Computed values

Within GGA-PBEsol, tetragonal RuCuAg (I4mm, No. 107) is found to have an electronic density of states near the Fermi level (within about 0.2 eV) of 0.886 states/eV per atom and an avg. Fermi velocity vF of 3.962 10⁵ m/s.
HfPd2NiSi4 (Pm) was studied in LAK, where its electronic density of states near the Fermi level (within about 0.2 eV) equals 0.442 states/eV per atom.
Within GGA-PBEsol, trigonal ScInGa2O6 (P-3m1, No. 164) (-1% equibiaxial strain in (10-10)) is found to have a c lattice constant of 11.76 Å, a volumetric mass density of 5.874 g/cc, a mean nearest-neighbour (NN) spacing of 1.970 Å, a min. In–1NN distance of 2.177 Å, a maximum first-shell In–neighbour separation r_max of 2.192 Å and a strain component in the direction normal to (10-10) of 1.019 %.
BAl2NP2 (P3m1) was studied in PBE0 (remark: doubtful: the step to a band edge, which was taken from another method's bands, may not hold here), where its calculated band gap Eg equals 1.36 eV.
Within GGA-PBEsol, orthorhombic Sn2PbSi5 (Cmm2, No. 35) (-1% equibiaxial strain in (001)) is found to have a volume of 25.1 Å³ per atom.
Within SevenNet-l3i5 (machine-learned potential), trigonal PbAl2TiO6 (P-3m1, No. 164) is found to have a single-crystal elastic constant C44 of 78.32 GPa.
Within GGA-PBEsol, InGa4YN6 (P3m1) is found to have a formation enthalpy of -0.56 eV/atom.
gallium-II (I-43d, No. 220) was studied in GGA-PBEsol, where its volume equals 17.8 Å³ per atom. As measured, Ga (Cmcm) has a volume of 18.63 Å³/atom (220 K, diffraction).
Within GGA-PBEsol, α-cobalt is found to have an electronic density of states near the Fermi level (within about 0.2 eV) of 0.887 states/eV per atom, a spin polarisation in the vicinity of the Fermi level of -64.59 % and a largest atomic spin magnetic moment of 1.634 Bohr magnetons. Experimentally, it has an ordered moment of 1.71 μB (powder, for Co).
Within PET-MAD-S 1.6 (machine-learned potential), CuAu-ordered CuInTe2 (P-4m2) (at 2 GPa) is found to have a single-crystal elastic constant C44 of 25.89 GPa, a νH of 0.363, an aggregate compressional wave velocity VP of 3.590 km/s, a speed of sound (shear waves, polycrystal) of 1.667 km/s and an elastic Debye temperature θD of 181.5 K. Experiment gives CuInTe2 (I-42d) a transverse speed of sound of 1.85 km/s (at room temperature, by ultrasonic pulse-echo, on a polycrystal). Experiment gives CuInTe2 (I-42d) at ambient pressure a longitudinal speed of sound of 3.516 km/s (polycrystal, 295 K, ultrasonic pulse-echo). Experiment gives CuInTe2 (chalcopyrite, I-42d) at ambient pressure a Debye temperature of 191 K (calorimetric, 0 K value, low-temperature specific heat). Experiment gives CuInTe2 (I-42d) at ambient pressure a Poisson's ratio of 0.313.
V2WRe (Fm-3m) was studied in GGA-PBEsol, where its volumetric mass density equals 14.17 g/cc, its mean nearest-neighbour (NN) spacing equals 2.619 Å, its lattice parameter a equals 6.048 Å and its ⟨dNN⟩ (Re site, 8-fold coordination) equals 2.619 Å.
tetragonal TaMoIn6 (P4/mmm, No. 123) was studied in GGA-PBE, where its largest atomic spin magnetic moment equals 0.960 Bohr magnetons.
Within GGA-PBE, NiGe (Pnma) (on the lattice of RhGe) is found to have a calculated band gap Eg of 0.00 eV.
Within LDA, willemite-II silicon nitride is found to have a calculated band gap Eg of 3.90 eV. In experiments on Si3N4 (amorphous), the band gap is 5.0 eV (approximate value).
rhombohedral AuAg2PdIn (R3m, No. 160) (-1.2% equibiaxial strain in (0001)) was studied in MACE-MPA-0 (machine-learned potential), where its E_strain equals 1.603 meV atom⁻¹ and its half-trace of the in-plane stress tensor (compression negative) equals -1.197 GPa.
Within LDA, trigonal ordered In0.5Ga0.5N (P3m1, No. 156) (+1.5% axial strain in the [1-100] direction) is found to have a volume of 13.3 Å³ per atom.